Computed values

Task: estimate the SevenNet-l3i5 (machine-learned potential) result for tetragonal Sr3FeWO7 [I4mm].
Answer: volume 14.3 Å^3/atom

Q: What does MACE-MPA-0 (machine-learned potential) give for cubic SrLaZnTaO6 [F-43m]?
A: The volume is 13.2 Å^3/atom.

Task: estimate the PET-OMAD-S+D3(BJ) (machine-learned potential) result for CsO3Cl [Pmn21] (+4.5% biaxial strain in the (100) plane).
Answer: volume 19.2 Å^3/atom
Experimentally, unstrained CsO3Cl (R3m) has a volume of 19.67 Å³/atom (298 K, diffraction).

Task: estimate the r2SCAN meta-GGA result for cubic BSb.
Answer: volume 18.1 Å^3/atom

Task: estimate the DFT (PBEsol) result for cubic Cs2SeBr6 [Fm-3m] (+0.5% equibiaxial strain in (001)).
Answer: volume 34.0 Å^3/atom

Q: What does DFT (PBE) give for open-framework Si (Si24)?
A: The volume is 22.0 Å^3/atom.
Experimentally, Si (Fd-3m) has a volume of 20.02 Å³/atom (diffraction).

Q: What does DFT (PBEsol) give for Si3GeSn2 [I-4m2]?
A: The volume is 25.0 Å^3/atom.

Q: What does r2SCAN+D3(BJ) give for rock-salt CaO?
A: The volume is 13.7 Å^3/atom.
Measurements on CaO (Fm-3m) find a volume of 13.94 Å³/atom (298 K, diffraction).

Q: What does PBE+U give for orthorhombic Sr8V4O17 [Imm2]?
A: The volume is 15.9 Å^3/atom.

Task: estimate the r2SCAN meta-GGA result for Zn3InAlO6 [R3m].
Answer: volume 11.4 Å^3/atom

Task: estimate the DFT (PBEsol) result for tetragonal ordered Mg0.4Cd0.6O [I-4m2].
Answer: volume 14.4 Å^3/atom

Q: What does DFT (PBEsol) give for trigonal Zr3CN2 [P-3m1] (+1.5% equibiaxial strain in (11-20))?
A: The volume is 12.4 Å^3/atom.

Task: estimate the PET-OMat-S (machine-learned potential) result for monoclinic Co2PtNiSi4 [Pm].
Answer: volume 12.8 Å^3/atom

Q: What does DFT (PBE) give for Heusler FeCo2Ge?
A: The volume is 11.8 Å^3/atom.

Task: estimate the DFT (PBE) result for triclinic Al5GaAs4Sb2 [P1].
Answer: volume 25.7 Å^3/atom

Q: What does DFT (PBE) give for wurtzite GaAs [P63mc] (-3% biaxial strain in the (0001) plane)?
A: The volume is 22.6 Å^3/atom.
As measured, unstrained GaAs (F-43m) has a volume of 22.59 Å³/atom (diffraction).

Q: What does PBE+D3(BJ) give for trigonal AuBiNF [P3m1]?
A: The volume is 18.7 Å^3/atom.

Task: estimate the DFT (PBEsol) result for orthorhombic WTiSi2 [Pmc21] (under uniaxial strain of +1% in the [001] direction).
Answer: volume 14.2 Å^3/atom

Q: What does DFT (PBE) give for hexagonal Hf3Bi2S3 [P-62m]?
A: The volume is 24.4 Å^3/atom.

Q: What does PBE+D2 give for trigonal TiO2 [P3221] (+1.6% equibiaxial strain in (0001))?
A: The volume is 20.0 Å^3/atom.
Measurements on unstrained TiO2 (P42/mnm) find a volume of 10.39 Å³/atom (300 K, diffraction).

Task: estimate the DFT-LDA result for rhombohedral Li2TaSbO6 [R3].
Answer: volume 10.2 Å^3/atom

Q: What does PET-OMat-S (machine-learned potential) give for tetragonal BiSc2InN4 [P4/mmm] (+2% equibiaxial strain in (001))?
A: The volume is 13.8 Å^3/atom.

Q: What does rigid-ion Morse (force field) give for tetragonal Ba2TiSnO6 [P4/mmm] (-2% equibiaxial strain in (110))?
A: The volume is 13.1 Å^3/atom.

Task: estimate the DFT (PBEsol) result for monoclinic ordered Li2CdSn0.5Ge0.5S4 [Pm] (1 GPa).
Answer: volume 21.1 Å^3/atom